formula, symmetry, case, functional, remark, result, experimental value
A15 Nb3Si, Pm-3n, "Cu substituting for Nb, 1 in 24", DFT-PBEsol, -, density of states N(E) averaged over approximately EF ± 0.4 eV 0.870 states/eV per atom, -
Br1 Cs1 O4, #141, "(0 0 1) surface plane, 7.4 Å film", SevenNet-l3i5 (machine-learned potential), -, γ_surf 0.08 J/m², -
Cl2 Mn2 S1, #12, "neutral missing manganese atom (v_Mn), 30-atom cell", DFT (LDA), -, calculated largest spacing between adjacent energy levels near the Fermi level 0.459 eV; calculated HOMO-LUMO gap 0.090 eV, -
Ca2 Sn1 Te3, #71, "(0 1 0) surface plane, 9.5 Å film", DFT-r2SCAN, -, CBM depth below vacuum 3.31 eV, -
Cd3AlGa2Bi3Te3, Cm, -, DFT-r2SCAN, -, avg. distance from Al to its 4 NNs 2.744 angstrom; avg. distance from Ga to its 4 NNs 2.742 angstrom, -
L12 MnPd3, #221, -, HISS, -, density of states N(E) averaged over approximately EF ± 0.4 eV 0.452 states/eV per atom; spin polarization P close to the Fermi level -58.37 %; largest local spin magnetic moment μ_spin 4.529 Bohr magnetons, "MnPd3 (long-period Cu3Au-type superlattice, I4/mmm): ordered moment 4.1 μB (powder, for Mn, neutron diffraction)"
argutite (GeO2), -, "copper atom occupying a germanium lattice site (Cu_Ge), 1 in 8", DFT-HSE06, "doubtful: the run may have ended in a false, metastable or unconverged electronic or spin state", calculated largest spacing between adjacent energy levels near the Fermi level 2.634 eV; calculated HOMO-LUMO gap 0.000 eV; net μ_spin per cell 0.000 Bohr magnetons; largest local spin magnetic moment μ_spin 0.003 Bohr magnetons, "undoped GeO2 (rutile, P42/mnm): band gap 4.68 eV (10 K, optical absorption)"
Y2Cu4GaAl3, P-4m2, -, DFT-r2SCAN, -, density of states N(E) averaged over approximately EF ± 0.4 eV 0.440 states/eV per atom, -
Hf2 O8 Ti1 W1, #44, -, DFT-PBEsol, without LO-TO splitting, maximum zone-center phonon frequency (no LO-TO splitting) 760 cm⁻¹, -
WVO4, I41md, "(110) surface, 7.1 Å film", DFT-HSE06, doubtful: it includes the strain energy of another functional's geometry, γ_surf 1.02 J/m², -
Cu2 S3 Si1 Te1 Zn1, #8, -, DFT-r2SCAN, -, ΔHf -0.53 eV per atom, -
B2 C1 La1 Pt2, #139, "(1 0 0) surface plane, 3.8 Å film", PET-MAD-S 1.6 (machine-learned potential), -, γ_surf 1.77 J/m², -
Br1 O1 Pu1, #129, "(1 0 0) surface plane, 8.1 Å film", PBEsol+U, -, CBM depth below vacuum 2.70 eV, -
P1 Sc3 Te1, #11, "(0 1 0) surface plane, 7.8 Å film", r²SCAN+SOC, doubtful: it includes the strain energy of another functional's geometry, γ_surf 1.33 J/m², -
Pt2CuAl, I4/mmm, "(100) surface, 6.0 Å film", r²SCAN+SOC, -, γ_surf 2.03 J/m², -
Bi1 La2 Sb1 Te2, #115, "tungsten atom occupying a bismuth lattice site (W_Bi), 1 in 4", DFT-r2SCAN, -, length of lattice vector a 4.433 angstrom; c lattice constant 9.751 angstrom; mean dopant-site bond length (CN = 8) 3.242 angstrom; ΔV_atom/V_atom -1.205 %, -
In1 Mg3 Zn2, -, "(110)-cut slab, about 9 Å thick (on the ordered crystal's own axes), with Ag for the outermost Mg", DFT-r2SCAN, doubtful, density of states N(E) averaged over approximately EF ± 0.2 eV 0.399 states/eV per atom, -
Bi2 La3 Te1, #164, -, DFT-r2SCAN, -, density of states N(E) averaged over approximately EF ± 0.4 eV 0.401 states/eV per atom, -
As2 Cr1 Sc1, #166, "(11-20) surface plane, 3.8 Å film", DFT (LDA), doubtful: it includes the strain energy of another functional's geometry, γ_surf 1.45 J/m², -
Al1 In1 Zr2, #123, -, DFT-r2SCAN, -, length of lattice vector a 3.075 angstrom; c lattice constant 8.714 angstrom, -
Pd5 Pt4 Zn1, #47, "(1 1 0) surface plane, 4.5 Å film", DFT-HSE06, -, electron work function 5.36 eV, -
Co2 Ni1 W1, #119, -, DFT-r2SCAN, -, density of states N(E) averaged over approximately EF ± 0.4 eV 0.728 states/eV per atom; spin polarization P close to the Fermi level -7.66 %; largest local spin magnetic moment μ_spin 1.482 Bohr magnetons, -
Mg2 Mo3 O8, #186, "manganese atom occupying a magnesium lattice site (Mn_Mg) (4-fold site), 1 in 4", DFT-HSE06, doubtful: this method may have relaxed the cell to another structure than the given one, largest local spin magnetic moment μ_spin 4.169 Bohr magnetons, -
Bi1 In2 Sb1, #122, "(1 1 0) surface plane, 4.7 Å film", SCAN, -, CBM depth below vacuum 3.80 eV, -
Co1 Si1 Zr1, #62, "(0 1 0) surface plane, 5.7 Å film", DFT-HSE06, -, calculated energy band gap 0.00 eV, -
Fe1 Ni2, #189, "neutral missing iron atom (v_Fe) (site 1 of 2), 27-atom cell", DFT-r2SCAN, -, density of states N(E) averaged over approximately EF ± 0.4 eV 0.784 states/eV per atom; spin polarization P close to the Fermi level -65.92 %; net μ_spin per cell 35.83 Bohr magnetons; largest local spin magnetic moment μ_spin 3.167 Bohr magnetons, -
Co3 Si1, #194, "molybdenum atom occupying a cobalt lattice site (Mo_Co), 1 in 18", HSE12, -, density of states N(E) averaged over approximately EF ± 0.4 eV 0.273 states/eV per atom, -
Co1 V7, #229, "molybdenum atom occupying a vanadium lattice site (Mo_V) (next to 8 V), 1 in 28", optB88-vdW, doubtful: it includes the strain energy of another functional's geometry, energy of substitution -0.23 eV, -
Mo4 S2 Se1 Te5, #6, -, r²SCAN+rVV10, -, ΔHf -0.53 eV per atom, -
Ca3GeN, Pm-3m, "Si substituting for Ge, 1 in 8", r²SCAN+rVV10, -, density of states N(E) averaged over approximately EF ± 0.4 eV 0.638 states/eV per atom, -
B1 Ca2 Rh6, #225, "neutral rhodium-on-calcium antisite defect (Rh_Ca), 36-atom cell, from the pure elements", DFT-r2SCAN, -, defect formation enthalpy ΔHf 1.23 eV, -
Cd1 N2 Si1, #122, -, DFT-r2SCAN, -, average volume per atom 11.8 Å³/atom, -